Computed values

Task: estimate the MACE-MPA-0 (machine-learned potential) result for Gd1 O2 Y1 (space group R3m).
Answer: lowest Γ-point phonon frequency excluding acoustic modes (imaginary reported as negative) 77.51 cm⁻¹

Task: estimate the HSE06 hybrid DFT result for Al2 As1 Sb1 (space group P-4m2) (P222 order) (remark: doubtful: it includes the strain energy of another functional's geometry).
Answer: energy difference ΔE with respect to the P-4m2 ordered configuration -0.002 meV atom⁻¹

Q: What does PET-OMAD-S (machine-learned potential) give for Na1 P1 Sn1 (space group P6_3mc) (+1% biaxial strain in the (10-10) plane)?
A: The strain energy per atom is 0.992 meV atom⁻¹ and the average in-plane stress (tensile positive) is 0.622 GPa.

Q: What does PET-OMAD-S+D3(BJ) (machine-learned potential) give for antimony selenide (space group Pnma) (-1% biaxial strain in the (100) plane)?
A: The mean atomic volume is 24.3 Å³ per atom.
When unstrained Sb2Se3 (Pnma) is measured, the volume is 27.09 Å³/atom (diffraction).

Q: What does DFT (PBE) give for N3 Ta2 Zr1 (space group C2/m)?
A: The average nearest-neighbor distance at the 6-coordinate Ta site is 2.220 Å.

Task: estimate the DFT (PBEsol) result for thortveitite-type yttrium disilicate (-3% biaxial strain in the (100) plane, other dimensions held).
Answer: strain energy per atom 22.47 meV atom⁻¹ and average in-plane stress (tensile positive) -9.457 GPa

Task: estimate the MACE-MPA-0 (machine-learned potential) result for Al1 Ga5 N6 (space group R3) (-0.8% uniaxial strain along [0001]).
Answer: mean atomic volume 11.5 Å³ per atom

Q: What does r2SCAN meta-GGA give for rutile-type iridium oxide (-1% uniaxial strain along [110]) (remark: without LO-TO splitting)?
A: The ω_max(Γ) is 774 cm⁻¹.
As measured, unstrained IrO2 (rutile, P42/mnm) has a highest zone-centre phonon of 752 cm⁻¹ (A1g, highest of Raman-active modes only, Raman scattering).